* tetragonal MgRh4Ge6(001) slab in I-42m, no. 121, thickness t = 13.6 Å: r2SCAN+SOC N(E) within ~0.2 eV of E_F 0.323 states/eV per atom
* monoclinic Ba4CuAu2 in C2/m, no. 12: PET-OMat-S (machine-learned potential) E_f -0.40 eV/atom
* Sc5SiSe4, (100)-oriented film, approx. thickness: 9 Å, orientation: {310} (parent cubic basis), substitution: Te for outermost Se: WC work function φ 3.23 eV
* Sn4GeS5Se5 in Cm, sheet, 2 layers: rVV10 cleavage energy 0.40 J m-2
* orthorhombic Ti2In(010) slab in Cmcm, no. 63, thickness t = 14.4 Å: HSEsol (remark: doubtful: it includes the strain energy of another functional's geometry) surface energy γ 1.71 J m-2
* Ca3Bi3As2PSe2S in P1: MACE-MPA-0 (machine-learned potential) average volume per atom 26.9 Å^3/atom
* Ta4Pt in I4/m, (100) surface, 3.5 Å film: r2SCAN+D3(BJ)+SOC N(E) within ~0.2 eV of E_F 0.844 states/eV per atom
* monoclinic MnNiS4 in C2/m, no. 12: DFT-LDA (remark: doubtful: it includes the strain energy of another functional's geometry) E_f -0.47 eV/atom
* trigonal MgAs2O6 in P-31m, no. 162, neutral V_As, supercell of 27 atoms: HSE06 hybrid DFT calculated largest energy gap near the Fermi level 2.204 eV, calculated energy gap between occupied and unoccupied states 1.474 eV, total spin moment per cell 5 μB, highest spin moment of any atom 0.650 μB
* monoclinic IrRhPt4Al8 in P2/m, no. 10: PET-OMat-S (machine-learned potential) polycrystalline shear modulus in the Voigt-Reuss-Hill approximation 85.63 GPa, E_Hill 218.6 GPa, maximum zone-centre vibrational frequency of the computational cell 402.9 cm-1, energy relative to the composition-weighted average of RhPt2Al4 and IrPt2Al4 in their R-3m forms 0.499 meV atom⁻¹, ν_VRH 0.276, polycrystalline longitudinal elastic wave velocity v_l 5.286 km s⁻¹
* monoclinic Ga3AlSeTe5(010) slab in Cm, no. 8, thickness t = 8.3 Å: DFT-LDA calculated E_g 1.25 eV
* monoclinic MgSn4Te5 in C2/m, no. 12, In_Sn (site 2 of 2), 1 in every 12 substituted: HSE06 hybrid DFT calculated energy gap between occupied and unoccupied states 0.000 eV
* rhombohedral Ta3TiV6W2 in R3m, no. 160: HSE06 hybrid DFT E_f -0.15 eV/atom
* LaAg6Al2 in P4/mmm: r2SCAN meta-GGA N(E) within ~0.4 eV of E_F 0.399 states/eV per atom
* L10 NbIr: DFT (PBEsol) length of lattice vector a 2.840 Å, lattice constant c 3.858 Å; vs measured: a = 2.85, c = 3.861 Å (diffraction)
* orthorhombic AuAl in Pnma, no. 62: HSEsol N(E) within ~0.4 eV of E_F 0.199 states/eV per atom
* pinchite (Hg5O4Cl2), neutral O_i, supercell of 44 atoms: GW (G0W0 from PBEsol) calculated largest energy gap near the Fermi level 0.941 eV, calculated energy gap between occupied and unoccupied states 0.941 eV
* triclinic FeCoPt6Cu8 in P-1, no. 2: EAM (force field) bulk modulus 173 GPa
* orthorhombic La2ScIr4Ga3 in C222, no. 21, Ba_La, 1 in every 6 substituted: MACE-MPA-0 (machine-learned potential) substitution energy E_sub 1.44 eV
* CaLaS2, (110)-oriented film, approx. thickness: 12 Å, orientation: {100} (parent cubic basis), substitution: Mg for outermost Ca: r2SCAN meta-GGA N(E) within ~0.2 eV of E_F 0.406 states/eV per atom
* monoclinic NaNiSO4F in C2/c, no. 15, neutral V_Na, supercell of 32 atoms: r2SCAN meta-GGA (remark: not the ground state) calculated largest energy gap near the Fermi level 2.196 eV, calculated energy gap between occupied and unoccupied states 0.063 eV
* monoclinic PbGe2Br6 in C2/m, no. 12, 2D sheet, thickness of 3 layers: HSE06 hybrid DFT calculated lowest direct band-gap energy E_dir 3.173 eV
* Sc2Pd in Fd-3m, Ag substituting for Pd, 1 in 8: r2SCAN meta-GGA (remark: doubtful: the moment doesn't fit the electron count, so bands are partly filled on this k-mesh) calculated energy gap between occupied and unoccupied states 0.000 eV
* L21 MnRh2Al(110) slab, thickness t = 4.2 Å: DFT (PBEsol) net magnetic moment μ 1.05 μB per atom
* tetragonal NbNi(110) slab in P4/mmm, no. 123, thickness t = 5.7 Å: optB88-vdW work function φ 4.36 eV
* CaMnRuSi2 in I-4m2: HSE06 hybrid DFT N(E) within ~0.2 eV of E_F 0.300 states/eV per atom, spin polarisation near the Fermi level -14.82 %, highest spin moment of any atom 3.689 μB
* MgAl2Se4, Ge_Al in a sheet, 1 in every 8 substituted: DFT (PBEsol) (remark: doubtful) work function φ 4.50 eV
* LaPdSb2 in P4/nmm, (100) surface, 8.9 Å film: DFT (PBEsol) work function φ 3.78 eV
* monoclinic Sr3Cu2In4(110) slab in C2/m, no. 12, thickness t = 8.6 Å: r2SCAN meta-GGA (remark: doubtful: the cells may differ in a second way, such as a distortion that only some of them made, so their differences needn't come from the stated change) work function φ 3.15 eV
* monoclinic B4P2AsSb in Cm, no. 8, Ge_As, 1 in every 4 substituted: PET-OMat-S+D3(BJ) (machine-learned potential) substitution energy E_sub 0.54 eV
* Ca4N2ClI in R-3m: MGGAC calculated largest energy gap near the Fermi level 2.953 eV, calculated energy gap between occupied and unoccupied states 2.953 eV
* YInI6, neutral V_Y in a sheet, supercell of 32 atoms: DFT (PBEsol) total spin moment per cell 3 μB, highest spin moment of any atom 0.360 μB